Simulation summary

CTa2Zr in Cmmm by r²SCAN → V/N 16.3 Å3/atom
In2MgNi3 in P-3m1 by r²SCAN → V/N 14.6 Å3/atom
F2Mg2Se in I41/amd by HSE06 → V/N 18.1 Å3/atom
Rb2K5Li5Ba5Zn6GeF36 in Cm by r²SCAN → V/N 13.6 Å3/atom
K7LiO12Pb8 in R3 by r²SCAN → V/N 21.3 Å3/atom
ReO in P-3m1, no spin by r²SCAN → V/N 12.5 Å3/atom
Bi4Cu27Pb2Sn24 in C2/m by r²SCAN → V/N 19.8 Å3/atom
BaPbTe2 in Fd-3m by r²SCAN → V/N 39.4 Å3/atom
Ba2Mg4Mn2Pd4Rh3 in R-3m by r²SCAN+rVV10 → V/N 20.4 Å3/atom
Lu2Sn2O7 (lutetium stannate) in Fd-3m by r²SCAN → V/N 12.5 Å3/atom
CsAlS3 in P21/c by r²SCAN+rVV10 → V/N 27.9 Å3/atom
CdO6Sn2Zn in R3 by r²SCAN → V/N 11.9 Å3/atom
HfCl4 (hafnium(IV) chloride) in P2/c by r²SCAN+rVV10 → V/N 26.8 Å3/atom; vs lab value: volume 27.35 Å³/atom (diffraction)
N7Nb8O9 in P1 by r²SCAN → V/N 10.7 Å3/atom
AgF6GeRb in P63mc by HSE06 → V/N 20.2 Å3/atom
Zr3Ta2Zn3C in P63/mcm by PBEsol → V/N 16.1 Å3/atom
AlBCuN4P in I-4 by r²SCAN → V/N 8.6 Å3/atom
Cs3La8Ge7Se9 in Cm by r²SCAN → V/N 32.5 Å3/atom
Mg2Zr in P-3m1 by r²SCAN → V/N 23.1 Å3/atom
LiS8Sn4 in F-43m by r²SCAN → V/N 22.8 Å3/atom
Bi8Cu7O8RuSe8 in P-4m2 by r²SCAN → V/N 17.5 Å3/atom
CdRhSn in F-43m by r²SCAN → V/N 20.8 Å3/atom
NbB (niobium monoboride) in Cmcm by r²SCAN → V/N 11.5 Å3/atom
O13Re2W2 in C2 by r²SCAN+U+rVV10 → V/N 14.4 Å3/atom
NbS4Tl3 in Pnma by r²SCAN+rVV10 → V/N 28.7 Å3/atom
CsOSc2Te2 in P4/mmm by r²SCAN → V/N 27.9 Å3/atom
NOTi4 in I41md by r²SCAN → V/N 12.2 Å3/atom
K2O4PdZn2 in P42/m by r²SCAN → V/N 15.4 Å3/atom
Mn9Pd10Ge8 in Cm by r²SCAN → V/N 15.1 Å3/atom
BiCs2Se3Tl in P213 by r²SCAN+rVV10 → V/N 37.5 Å3/atom
Hf3Pb2C2 in P-3m1 by r²SCAN → V/N 18.9 Å3/atom
BaNbO6RbZr in P4/nmm by r²SCAN → V/N 14.1 Å3/atom